[DFT-PBEsol] Cs2PbZn2Te4 (C2/m) (remark: doubtful): εs = 17.2
[HSE06+D3] orthorhombic SiS2 (Ibam), +3% uniaxial strain along [100] (remark: without LO-TO splitting): highest phonon wavenumber at q = 0 (without LO–TO splitting) = 637 cm^-1; vs experimental value: unstrained SiS2 (bulk chain structure of edge-sharing tetrahedra, Ibam): highest zone-centre phonon 630 cm⁻¹ (Raman)
[DFT-PBEsol] Er2PdAg (P4/mmm) (remark: doubtful): mean magnitude of the group velocity on the Fermi surface = 0.994 10⁵ m/s
[DFT-HSE06] Rh2SnPb3 (Pn-3m): maximum zone-centre phonon frequency ω_max of the modelled cell = 149.3 cm^-1